ordered InP<sub>0.6</sub>As<sub>0.4</sub> (R3m, No. 160), uniaxially strained by +1.5% along [0001]; GFN1-xTB (tight binding); V/N 27.3 Å³/atom
In<sub>2</sub>GaPAs<sub>2</sub> (P3m1, No. 156); r²SCAN; shear modulus (VRH average) 34.07 GPa; E<sub>VRH</sub> 86.80 GPa; second-order elastic constant C<sub>11</sub> 113.2 GPa; second-order elastic constant C<sub>12</sub> 40.46 GPa; second-order elastic constant C<sub>13</sub> 34.66 GPa
ordered Cd<sub>0.5</sub>Zn<sub>0.5</sub>Te (P3m1, No. 156), uniaxially strained by +0.8% along [1-100]; HSE06@PBE; calculated band gap 1.54 eV
InAlPAs (P-4m2, No. 115); GGA-PBE; calculated band gap 0.85 eV
anatase-type ZrO2 (I41/amd); GGA-PBEsol; energy relative to the fluorite phase 50.59 meV per atom
ordered Sn<sub>0.5</sub>Ge<sub>0.25</sub>Si<sub>0.25</sub> (Pmm2, No. 25), -2% biaxial strain parallel to (001); GGA-PBE (remark: without LO-TO splitting); highest-frequency Γ mode without LO–TO splitting 339 cm^-1
L12 TiZn<sub>3</sub> (Pm-3m, No. 221); DFT-LDA; near-Fermi-level density of states (DOS, window half-width ≈ 0.2 eV) 0.756 states/eV per atom; average Fermi velocity 3.601 10⁵ m/s
ZnO, uniaxially strained by +1.5% along [11-20]; PBE+D3 (remark: without LO-TO splitting); highest-frequency Γ mode without LO–TO splitting 521 cm^-1 [measured: unstrained ZnO (P63mc): highest zone-centre phonon = 551.7 cm⁻¹ (single crystal, 10 K, inelastic neutron scattering)]
NaSbTe<sub>2</sub> (R-3m, No. 166), +3.6% [0001] uniaxial strain, lateral dimensions fixed; HSE06@PBE; calculated band gap 1.14 eV [measured: unstrained NaSbTe2 (alloy, Fm-3m): band gap = 0.47 eV]
SiO2 (Fddd), +3.6% uniaxial strain along [001], other dimensions held; GGA-PBEsol; directionally averaged hole effective mass (harmonic mean) 2.342 m_e; E<sub>strained</sub> − E<sub>unstrained</sub> 9.163 meV per atom; longitudinal stress in uniaxial tension (+) or compression (−) 6.296 GPa
ordered Ge<sub>0.5</sub>Si<sub>1.5</sub>C<sub>3</sub> (Cm, No. 8); GGA-PBE; V/N 9.9 Å³/atom
TiCo6Ge6 (P6/mmm); r²SCAN; near-Fermi-level density of states (DOS, window half-width ≈ 0.4 eV) 0.626 states/eV per atom
InSb; LAK; V/N 37.7 Å³/atom [measured: volume = 33.98 Å³/atom (diffraction)]
monoclinic Cd₄TeSeS₂ (Cm); revPBE (remark: doubtful); directionally averaged hole effective mass (harmonic mean) 0.248 m_e
InGaO<sub>3</sub> (R3c, No. 161), +1.6% biaxial strain parallel to (0001); GGA-PBEsol; wavenumber of the lowest-lying optical phonon at the Brillouin zone centre (negative if imaginary) 129.9 cm^-1
half-Heusler TiNiSn; GGA-PBEsol; calculated minimum direct band gap 1.188 eV